DFT results

La₅Ca (010) surface (C2/m, #12), slab thickness = 3.8 Å by PBE -> vacuum work function 2.9 eV
Ba₅Si₃ (P4/ncc, #130) by r2SCAN -> length of lattice vector a 8.523 angstrom, c-axis lattice parameter 16.54 angstrom; vs lab value: a = 8.465, c = 16.45 Å (298 K, diffraction)
BiScLi₂S₄ (010) surface (C2/m, #12), slab thickness = 5.7 Å by MACE-MPA-0 (machine-learned potential) -> γ_surf 0.7 J m-2
AgNiSn2 (P-3m1), (10-10) surface, 3.6 Å film by LDA -> calculated band gap 0.0 eV
CuPt-ordered InAs₀.₅Sb₀.₅ (112̄0) surface, slab thickness = 6.7 Å by r²SCAN+D3(BJ) (remark: doubtful: it includes the strain energy of another functional's geometry) -> γ_surf 0.6 J m-2
Ti₂HfN₃ (110) surface (I4/mmm, #139), slab thickness = 8.7 Å by PBEsol -> γ_surf 1.6 J m-2
In₂B₂AsP₃ (Fmm2, #42) by PBE -> calculated band gap 0.0 eV
HfTiO4 (P2/c), (001) surface, 5.0 Å film by PBE (remark: doubtful: it includes the strain energy of another functional's geometry) -> γ_surf 1.0 J m-2